First-principles data

When layered α-LiAlO2 ((11-20) plane strained biaxially by +1%, remaining dimensions unchanged) is calculated with rigid-ion Morse (force field), the energy relative to the unstrained cell is 2.061 meV/atom and the mean in-plane stress, positive in tension is 4.044 GPa.
When tetragonal HfSn3O8 (hafnium tin oxide) (I-42m) (pressurized to 7.5 GPa) is calculated with HSE06@PBE, the calculated smallest direct gap is 3.938 eV.
When cubic Co2FeCd intermetallic (Fm-3m) (constrained to the Co2FeAl lattice) is calculated with DFT-PBE, the elastic constant C12 is 267.6 GPa, the elastic constant C44 is 141.7 GPa, the largest spin moment on one atom is 2.601 μB and the Poisson's ratio (Hill average) is 0.386.
When cubic MnAl intermetallic (Pm-3m) is calculated with DFT-PBE (remark: not the ground state; doubtful), the density of states within about 0.4 eV of the Fermi level is 1.708 states/eV per atom.
We ran PET-OMat-S (machine-learned potential) on Cu2SnBi (P-6m2) (remark: without LO-TO splitting) and found that its highest zone-center phonon is 212 cm-1.
We ran DFT-PBEsol on NaYZr2O6 (Pmm2) and found that its density is 4.438 g/cm³, its mean distance to the nearest neighbour is 2.059 Å, its lattice constant a is 3.698 Å, its lattice constant b is 7.975 Å, its lattice constant c is 4.953 Å and its mean distance from the Y site to its 8 nearest neighbours is 2.417 Å.
We ran r2SCAN+rVV10 on GeSn2N4 (I-42d) (at 16 GPa) (remark: without LO-TO splitting) and found that its highest zone-center phonon is 816 cm-1.
We ran DFT-PBEsol on monoclinic Ga5Sb4Bi (Cm) and found that its calculated band gap is 0.00 eV.
We ran DFT-PBEsol on orthorhombic HfZrSi4 (hafnium zirconium silicide) (Pmma) ((010) plane strained biaxially by +0.5%) and found that its density of states within about 0.4 eV of the Fermi level is 0.251 states/eV per atom.
We ran DFT-r2SCAN on hexagonal SnGe (tin germanide) (P6_3mc) and found that its energy relative to the I-4m2 structure is -231.7 meV/atom.
We ran MACE-MPA-0 (machine-learned potential) on cubic CeS (cerium sulfide) (Fm-3m) and found that its volume is 23.1 Å³/atom. Measurements on CeS (Fm-3m) find a volume of 24.11 Å³/atom (diffraction).
When tetragonal HgBr2 (mercury bromide) (P4_2/nmc) ((001) plane strained biaxially by -1%) is calculated with rev-vdW-DF2 (remark: without LO-TO splitting), the highest zone-center phonon is 164 cm-1.
We ran DFT-r2SCAN on orthorhombic ZrTiSn2 intermetallic (Pmn2_1) ((010) plane strained biaxially by -2.25%) and found that its longest distance from Zr to its first shell of neighbours is 3.253 Å and its strain normal to the (010) plane is 3.154 %.
When trigonal In2GaAlSb4 (indium gallium aluminum antimonide) (P3m1) ((0001) plane strained biaxially by -2.4%) is calculated with DFT-PBEsol, the lattice constant a is 4.356 Å, the lattice constant c is 14.89 Å, the density is 5.519 g/cm³, the mean distance to the nearest neighbour is 2.690 Å, the shortest distance from Ga to its first shell of neighbours is 2.645 Å and the longest distance from Ga to its first shell of neighbours is 2.661 Å.
We ran DFT-PBE on a nanosheet of HfZrSeS3O2 (+1% in-plane biaxial strain) (remark: doubtful) and found that its ionization potential is 5.38 eV.
We ran DFT-PBE on orthorhombic Pt2PdSi (platinum palladium silicide) (Pmc2_1) (remark: doubtful: the cell's symmetry or starting geometry may have kept it from a lower structure) and found that its density is 14.27 g/cm³, its mean distance to the nearest neighbour is 2.385 Å, its lattice constant a is 2.835 Å, its lattice constant b is 8.392 Å, its lattice constant c is 5.133 Å and its mean distance from the Pd site to its 8 nearest neighbours is 2.729 Å.